Li2GeF6 [No. 150] by PET-MAD-S 1.6 (machine-learned potential) → atomic volume 10.2 Å³/atom [expt.: volume = 10.48 Å³/atom (diffraction)]
ZrFeCoGa [F-43m] by optPBE-vdW → atomic volume 13.9 Å³/atom
MoAs2 [No. 12], biaxially strained by +2% in the (010) plane by PBEsol → atomic volume 17.0 Å³/atom [expt.: unstrained MoAs2 (C2): volume = 16.77 Å³/atom (diffraction)]
TaB3 [No. 166] by PBEsol → atomic volume 8.8 Å³/atom
YV2Ru3 [No. 123], at 12 GPa by r²SCAN → atomic volume 14.6 Å³/atom
WRh2Al [No. 123], biaxially strained by -1% in the (100) plane by r²SCAN → atomic volume 13.7 Å³/atom
BeAg2TiTe4 [No. 40] by r²SCAN → atomic volume 29.0 Å³/atom
Cd8Pb [No. 139] by SOGGA → atomic volume 21.8 Å³/atom
LiNbRhGa [F-43m] by HSE06 → atomic volume 14.0 Å³/atom
Y2AsSb [P3m1] by r²SCAN → atomic volume 27.7 Å³/atom
Hf5TaVC3 [No. 156], at 3 GPa by r²SCAN → atomic volume 15.7 Å³/atom
LaAuSbBi [No. 25], [001] axis strained uniaxially by -3% by r²SCAN → atomic volume 27.1 Å³/atom